{"formula": "cubic HfPtSi", "sg": "No. 216", "xc": "PET-OMAD-S+D3(BJ) (machine-learned potential)", "E_form [eV per atom]": -1.03}
{"formula": "tetragonal GeO2", "case": "external pressure of 10 GPa", "measured": "GeO2 (P42/mnm) at ambient pressure: static permittivity = 14.5 (single crystal, in the basal plane, infrared reflectance)", "xc": "DFT-PBEsol", "static k value": 12.6}